First-principles data

According to hybrid DFT (HSE06), Na2Pd3O4 (space group Immm) (+1% uniaxial strain along [001]) has a mean atomic volume of 12.3 Å3/atom.
At the MACE-MPA-0 (machine-learned potential) level, Ta4Nb4MnFe (space group Cmmm, #65) (ε_[010] = +1.6%, uniaxial) shows a mean atomic volume of 16.8 Å3/atom.
According to SevenNet-l3i5 (machine-learned potential), pyrite-type SiN2 (ε_[111] = -2%, uniaxial) has a mean atomic volume of 7.5 Å3/atom.
According to r²SCAN+rVV10, Nb3Co2Cu (space group P-3m1, #164) has a mean atomic volume of 14.1 Å3/atom.
At the SCAN level, dilithium peroxide (LiO) (space group C2/m, #12) (ε_[010] = -3.6%, uniaxial) shows a mean atomic volume of 8.6 Å3/atom. In the lab, unstrained LiO (P63/mmc) shows a volume of 8.37 Å³/atom (diffraction).
At the DFT (r2SCAN) level, Ti4AlC2S (space group P-6m2, #187) shows a mean atomic volume of 13.2 Å3/atom.
At the hybrid DFT (HSE06) level, HfPtZn (space group Cmcm, #63) shows a mean atomic volume of 17.2 Å3/atom.
According to DFT (r2SCAN), KBiSTe (space group R3m, #160) has a mean atomic volume of 32.0 Å3/atom.
According to DFT (r2SCAN), BaSb2B2O7 (space group R32, #155) has a mean atomic volume of 13.8 Å3/atom.
According to DFT (r2SCAN), 9R-ZnS (space group R3m) has a mean atomic volume of 19.6 Å3/atom. Experimentally, ZnS (8-layer polytype, P63mc) has a volume of 19.71 Å³/atom (diffraction).
At the DFT (PBEsol) level, AlB2N3 (space group P3m1, #156) (P = 5 GPa) shows a mean atomic volume of 7.2 Å3/atom.
According to DFT (r2SCAN), Ba2AgO2F (space group R-3m, #166) has a mean atomic volume of 22.6 Å3/atom.
At the DFT (PBEsol) level, Sn6SiO8 (space group F-43m, #216) (P = 10 GPa) shows a mean atomic volume of 15.5 Å3/atom. When Sn6SiO8 (P63mc) at ambient pressure is measured, the volume is 18.77 Å³/atom (diffraction).
According to PET-OMat-S (machine-learned potential), Ca2CoPt3 (space group R-3m, #166) (remark: not the ground state) has a mean atomic volume of 18.0 Å3/atom.
According to PET-OMat-S (machine-learned potential), YAlF6 (space group Fm-3m, #225) ((001)-plane biaxial strain: +3%) has a mean atomic volume of 17.0 Å3/atom.
At the PET-OMAD-S (machine-learned potential) level, trilithium niobate (Li3NbO4) (space group I4/mmm, #139) shows a mean atomic volume of 8.9 Å3/atom. As measured, Li3NbO4 (C2/m) has a volume of 9.39 Å³/atom (20 K, diffraction).
At the DFT-LDA level, ZnAl2SeS3 (space group Cm, #8) shows a mean atomic volume of 20.3 Å3/atom.
At the DFT (PBEsol) level, Al3PAs2 (space group I-4m2, #119) shows a mean atomic volume of 22.1 Å3/atom.
According to DFT (r2SCAN), magnesium carbodiimide (MgCN2) (space group R-3m, #166) (ε_[11-20] = -1%, uniaxial) has a mean atomic volume of 10.7 Å3/atom.
According to PET-MAD-S 1.6 (machine-learned potential), Zr4N3 (space group I4/mmm, #139) has a mean atomic volume of 13.9 Å3/atom.
At the PET-MAD-S 1.6 (machine-learned potential) level, Li3BiSe3S (space group Cm, #8) shows a mean atomic volume of 25.0 Å3/atom.
At the DFT (r2SCAN) level, cubic cadmium peroxide (space group Pa-3, #205) ((110)-plane biaxial strain: -3.6%) shows a mean atomic volume of 12.1 Å3/atom.
According to HISS, NiAs-type AuSn has a mean atomic volume of 22.7 Å3/atom. Experiment gives it a volume of 22.35 Å³/atom (diffraction).
According to DFT-LDA, CaMg5Sb4 (space group P-3m1, #164) has a mean atomic volume of 25.9 Å3/atom.
At the rSCAN level, CaY2Au3 (space group P4/mmm) shows a mean atomic volume of 23.3 Å3/atom.
According to r²SCAN+D3(BJ), RuOI2 (space group Immm, #71) has a mean atomic volume of 24.4 Å3/atom.
At the rVV10 level, ordered Mg2Si0.5Sn0.5 (space group P4/mmm, #123) shows a mean atomic volume of 24.0 Å3/atom.
According to DFT (r2SCAN), SnGe4C (space group P3m1) has a mean atomic volume of 21.1 Å3/atom.
At the DFT (PBEsol) level, BaPb2F6 (space group Immm, #71) shows a mean atomic volume of 17.8 Å3/atom.
According to PET-OMat-S (machine-learned potential), Cd6ZnTe7 (space group R3m, #160) has a mean atomic volume of 35.4 Å3/atom.
According to r²SCAN+SOC, HfTi5N6 (space group P-6m2) has a mean atomic volume of 9.8 Å3/atom.
At the DFT (PBEsol) level, RbFeF6 (space group R-3m, #166) shows a mean atomic volume of 15.5 Å3/atom.